First-principles data

Formula  experimental value  Theory  Isotropic shear modulus [GPa]  Tensile modulus (isotropic) [GPa]  Isotropic Poisson's ratio  Elastic constant C11 [GPa]  Elastic constant C12 [GPa]  Elastic constant C13 [GPa]
rock-salt niobium(IV) carbide  shear modulus 200 GPa (cubic, 293 K), Young's modulus 488 GPa (room-temperature experiment of Brown et al. 1966), Poisson's ratio 0.229, C11 620 GPa (rock salt, single crystal), C12 200 GPa (rock salt, single crystal)  MS2  219  534  0.220  711  121  121